Calculated properties

r2SCAN run on MgPtAl5 in P4/mmm finished: ΔE_f = -0.38 eV atom⁻¹
rev-vdW-DF2 run on cubic MoN₂ (molybdenum dinitride) in No. 227 finished: ΔE_f = -0.04 eV atom⁻¹
PET-OMat-S (machine-learned potential) run on rhombohedral Hg₂SeTe in No. 160, biaxially strained by +1.5% in the (11-20) plane finished: minimum optical phonon frequency ω_min at the Γ point (imaginary modes negative) = 19.83 1/cm
PBEsol+D3 run on orthorhombic K₅RbAu₄BrCl in No. 44 finished: ΔE_f = -0.71 eV atom⁻¹
r2SCAN run on orthorhombic calcium tin telluride Ca₂SnTe₃ in No. 71 finished: ΔE_f = -1.34 eV atom⁻¹
Tersoff (force field) run on orthorhombic Si (silicon) in No. 55 finished: volume per atom = 21.0 A^3/atom; vs measured: Si (Fd-3m): volume 20.02 Å³/atom (300 K, diffraction)
r2SCAN run on PbSi4C in Imm2 finished: b = 3.889 angstrom, D_calc = 4.766 g/cm³, average nearest-neighbor distance = 2.206 angstrom
r2SCAN+rVV10 run on rhombohedral GeSb₂S₄ in No. 166 finished: volume per atom = 23.0 A^3/atom
RPA@r2SCAN run on cubic intermetallic LiScNiSn in No. 216 (remark: doubtful: it includes the strain energy of another functional's geometry) finished: ΔE_f = -0.66 eV atom⁻¹
PBEsol run on monoclinic GaAl₃As₃Sb in No. 8 finished: volume per atom = 24.2 A^3/atom
vdW-DF2 run on tetragonal magnesium cadmium zinc sulfide MgCdZn₂S₄ in No. 121 finished: hole effective mass (harmonic mean over directions) = 0.420 mₑ, Γ-point frequency of the computational cell's topmost phonon branch = 346.9 1/cm
r2SCAN run on cubic AlTaO₄ (aluminium tantalate) in No. 216, in the AlVO₄ lattice (remark: without LO-TO splitting) finished: highest Γ-point phonon frequency = 1249 1/cm
HSE06 run on D022 vanadium trialuminide in No. 139, biaxially strained by +1% in the (110) plane finished: N(E) within ~0.2 eV of E_F = 0.143 states/eV per atom, strain energy = 2.992 meV per atom, mean in-plane stress σ_∥ (positive = tensile) = 3.272 GPa
SG4 run on Li2Pb in Cmcm finished: volume per atom = 19.9 A^3/atom
PBEsol run on monoclinic intermetallic Al₂Cu in No. 15 finished: N(E) within ~0.2 eV of E_F = 0.336 states/eV per atom, direction-averaged Drude plasma frequency = 9.238 eV, orientationally averaged ρλ figure of merit = 6.922 10⁻¹⁶ Ω m²
PBEsol run on Ti2Ru2NiCuAl2 in P-4m2 finished: compression modulus = 194 GPa
PBEsol run on triclinic Cu₂TlAlSeS₃ in No. 1 finished: ΔE_f = -0.50 eV atom⁻¹
r2SCAN run on orthorhombic intermetallic La₂Pt₄ZnAg₃ in No. 21, biaxially strained by +1% in the (100) plane finished: minimum optical phonon frequency ω_min at the Γ point (imaginary modes negative) = 40.53 1/cm
PET-OMAD-S+D3(BJ) (machine-learned potential) run on monoclinic sodium yttrium silver selenide NaY₂AgSe₄ in No. 10, at 1 GPa finished: volume per atom = 22.4 A^3/atom
r2SCAN run on hexagonal intermetallic SrAgBi in No. 194 finished: ΔE_f = -0.72 eV atom⁻¹
HSE06 run on Rb2CsKAg4Se4 in C2/m (remark: without LO-TO splitting) finished: highest Γ-point phonon frequency = 169 1/cm
PBEsol run on cubic CdHe₂SnF₆ in No. 225 (remark: doubtful) finished: hole effective mass (harmonic mean over directions) = 1.008 mₑ
OFR2 run on rhombohedral intermetallic Zr₂FeZn₃ in No. 166 finished: magnetization M = 0.00 Bohr magnetons per atom
LDA run on monoclinic Ti₄Se₇S in No. 8 finished: N(E) within ~0.4 eV of E_F = 0.382 states/eV per atom
PBEsol run on CuNiH3 in Pm-3m, on the lattice of LiNiH3 finished: N(E) within ~0.2 eV of E_F = 0.152 states/eV per atom, maximum local spin moment = 0.000 μB
rev-vdW-DF2 run on AuAsS2 in Pm finished: minimum optical phonon frequency ω_min at the Γ point (imaginary modes negative) = 65.14 1/cm
HSE12 run on trigonal intermetallic Ni₂AuSn₂ in No. 156 (remark: without LO-TO splitting) finished: highest Γ-point phonon frequency = 241 1/cm
revTPSS run on triclinic Al₄Se₃SCl₄ in No. 1 finished: hole effective mass (harmonic mean over directions) = 1.576 mₑ
AM05 run on tetragonal magnesium silver gallium telluride Mg₂AgGaTe₄ in No. 121, uniaxially strained by +4.5% along [001], zero transverse strain finished: minimum optical phonon frequency ω_min at the Γ point (imaginary modes negative) = 42.37 1/cm
PBEsol run on orthorhombic potassium lithium bismuth antimonide K₂Li₄BiSb in No. 25 finished: compression modulus = 17 GPa
r2SCAN+D3(BJ)-ATM run on triclinic ScPS₄ (scandium thiophosphate) in No. 2 finished: volume per atom = 22.0 A^3/atom
r2SCAN run on cubic intermetallic ScRhZn₄ in No. 216 finished: minimum optical phonon frequency ω_min at the Γ point (imaginary modes negative) = 98.85 1/cm, birefringence (n_e − n_o) = 0.000